First-principles data

Calculations on the N(O) defect (site 2 of 2) in AlCrO2Cl2 in Pmm2, orthorhombic (25% N) with PBE+D3(BJ) yield a lattice parameter a of 3.158 Å, a unit cell dimension b of 3.819 Å, a c-axis lattice parameter of 7.753 Å, a ⟨d⟩ from the doped site to its 4 NNs of 1.936 Å and a relative change in volume per atom of 0.206 %.
Calculations on the Se(As) defect in Ga3AsSb2 in P3m1, trigonal (1 in 4) with PBE yield a lattice parameter a of 4.331 Å, a c-axis lattice parameter of 10.50 Å, a ⟨d⟩ from the doped site to its 4 NNs of 2.670 Å and a relative change in volume per atom of 1.685 %.
Calculations on NbAu3Se4 in P-43m, cubic with PBE yield a lattice parameter a of 6.127 Å, a density ρ of 7.216 g/cm3, a mean nearest-neighbour distance of 2.554 Å and a mean Se–neighbor distance (4 nearest neighbors) of 2.589 Å.
With PBEsol, we obtain for ordered In0.75Ga0.25N in P3m1, trigonal a lattice parameter a of 3.442 Å and a c-axis lattice parameter of 11.22 Å.
With PBE, we obtain for the C(N) defect (site 2 of 3) in Al5ScN6 in R32, rhombohedral (16.7% C) a lattice parameter a of 5.903 Å, a c-axis lattice parameter of 12.91 Å, a ⟨d⟩ from the doped site to its 5 NNs of 2.085 Å and a relative change in volume per atom of 2.830 %.
Calculations on the Bi(Sn) defect in ordered Sn0.25Si0.25Ge0.5 in R3m, rhombohedral (25% Bi) with PBE yield a lattice parameter a of 4.191 Å, a c-axis lattice parameter of 20.83 Å, a ⟨d⟩ from the doped site to its 4 NNs of 2.765 Å and a relative change in volume per atom of 2.377 %.
With PBE+D3(BJ), we obtain for NbAlAs2Br2 in Pm, monoclinic a lattice parameter a of 6.238 Å, a unit cell dimension b of 3.575 Å, a c-axis lattice parameter of 6.383 Å, a density ρ of 5.024 g/cm3, a mean nearest-neighbour distance of 2.523 Å and a conventional unit-cell parameter β of 94.30 degrees.
Calculations on the Mg(Sb) defect (site 2 of 2) in Bi2PbSb2Te7 in P3m1, trigonal (1 in 6) with PBE+D3(BJ) yield a lattice parameter a of 4.341 Å, a c-axis lattice parameter of 23.58 Å, a ⟨d⟩ from the doped site to its 6 NNs of 2.977 Å and a relative change in volume per atom of -0.977 %.
Calculations on rhombohedral Sb2Se3 in R-3m with r2SCAN+D3(BJ) yield a lattice parameter a of 4.024 Å, a c-axis lattice parameter of 28.89 Å, a density ρ of 5.909 g/cm3, a mean nearest-neighbour distance of 2.829 Å and a mean interlayer spacing ⟨d⟩ of 9.630 Å. Experimentally, Sb2Se3 (Pnma) has a density of 5.81 g/cm³ (300 K). Experimentally, Sb2Se3 (R-3m) has a = 4.02 Å (film, 15 nm, RHEED).
With PBEsol, we obtain for the S(Sb) defect in ordered InP0.5Sb0.5 in R3m, rhombohedral (1 in 7) a lattice parameter a of 4.357 Å, a c-axis lattice parameter of 21.50 Å, a ⟨d⟩ from the doped site to its 4 NNs of 2.642 Å and a relative change in volume per atom of -1.334 %.
Calculations on alpha-NaVO3 in C2/c with PBEsol yield a lattice parameter a of 10.62 Å, a unit cell dimension b of 9.518 Å, a c-axis lattice parameter of 5.884 Å, a density ρ of 2.893 g/cm3, a mean nearest-neighbour distance of 1.810 Å and a conventional unit-cell parameter β of 109.8 degrees. As measured, it has a = 10.543, b = 9.458, c = 5.876 Å (powder XRD, on the paper's own axes) and a density of 2.91 g/cm³ (α, monoclinic, single crystal, directly measured).
Calculations on Si2CO6 in C2, monoclinic with LDA yield a lattice parameter a of 7.462 Å, a unit cell dimension b of 4.788 Å and a c-axis lattice parameter of 5.031 Å.
With PBEsol, we obtain for a freestanding sheet of Ti2N2FBr a lattice parameter a of 3.164 Å, a unit cell dimension b of 3.922 Å and a geometric thickness (center to center of the outermost atoms) of 4.861 Å.
Calculations on Mn in Fm-3m with PBE (remark: doubtful) yield a lattice parameter a of 3.502 Å.
Calculations on the Cl(O) defect (next to 2 Ti) in orthorhombic perovskite TiBaO3 (16.7% Cl) with PBEsol yield a lattice parameter a of 4.330 Å, a unit cell dimension b of 5.683 Å, a c-axis lattice parameter of 5.683 Å, a ⟨d⟩ from the doped site to its 2 NNs of 2.403 Å and a relative change in volume per atom of 10.28 %.
Calculations on the Mn(Ti) defect in TaTiC2 in R-3m, rhombohedral (1 in 7) with PBEsol yield a lattice parameter a of 3.090 Å, a c-axis lattice parameter of 15.04 Å, a ⟨d⟩ from the doped site to its 6 NNs of 2.135 Å and a relative change in volume per atom of -0.958 %.
Calculations on the Ti(Y) defect in Ni2YB2C in I4/mmm, tetragonal (1 in 5) with PBEsol yield a lattice parameter a of 3.450 Å, a c-axis lattice parameter of 10.40 Å, a ⟨d⟩ from the doped site to its 4 NNs of 2.292 Å and a relative change in volume per atom of -2.314 %.
With r²SCAN, we obtain for the Ga(Pb) defect in PbSi5 in P3m1, trigonal (1 in 4) a lattice parameter a of 3.949 Å, a c-axis lattice parameter of 9.867 Å, a ⟨d⟩ from the doped site to its 4 NNs of 2.377 Å and a relative change in volume per atom of -2.896 %.
With PBE, we obtain for ordered Ge0.125Si0.875 in P-4m2, tetragonal (under -3% of biaxial strain in the (001) plane) a lattice parameter a of 3.780 Å and a c-axis lattice parameter of 11.22 Å.
With PBE+D3(BJ), we obtain for the Cl(Se) defect (site 3 of 5) in ordered NbWS1.5Se2.5 in P3m1, trigonal (6.67% Cl) a lattice parameter a of 3.289 Å, a c-axis lattice parameter of 24.91 Å, a ⟨d⟩ from the doped site to its 3 NNs of 2.513 Å and a relative change in volume per atom of -0.360 %.
With PBEsol, we obtain for the Ta(W) defect in MoPt2-type Pt2W (1 in 9) a lattice parameter a of 2.768 Å, a unit cell dimension b of 3.934 Å, a c-axis lattice parameter of 8.287 Å, a ⟨d⟩ from the doped site to its 12 NNs of 2.778 Å and a relative change in volume per atom of 0.484 %.
With PBE+D3(BJ), we obtain for ordered BiOCl0.5Br0.5 in P2_1/m, monoclinic a lattice parameter a of 7.842 Å, a unit cell dimension b of 3.921 Å, a c-axis lattice parameter of 8.652 Å, a density ρ of 7.892 g/cm3, a mean nearest-neighbour distance of 2.588 Å and a conventional unit-cell parameter β of 116.6 degrees.
With PBEsol, we obtain for SnSi2Ge3 in P3m1 a lattice parameter a of 4.055 Å and a c-axis lattice parameter of 9.968 Å.
Calculations on Si substituting for N (site 3 of 4) in Ga3AlN4 in Pm (1 in 16) with PBE yield a lattice parameter a of 5.307 Å, a unit cell dimension b of 3.216 Å, a c-axis lattice parameter of 5.641 Å, a ⟨d⟩ from the doped site to its 4 NNs of 2.271 Å and a relative change in volume per atom of 4.812 %.